Simulation summary

FeMn [Pm-3m, #221], [111] axis strained by +3%, remaining dimensions unchanged
functional: DFT (PBEsol)
net moment: 1.6 μB per atom

CdNiCl4 [C2/m], +1.2% uniaxial strain along [010]
functional: rVV10
net moment: 0.3 μB per atom

Co3Cu5 [P-6m2, #187], at a pressure of 12 GPa
functional: AM05
net moment: 0.6 μB per atom

L10 FePt [P4/mmm], at 10 GPa
functional: AM05
net moment: 1.6 μB per atom
measured: FePt (P4/mmm) at ambient pressure: net moment = 1.7 μB/atom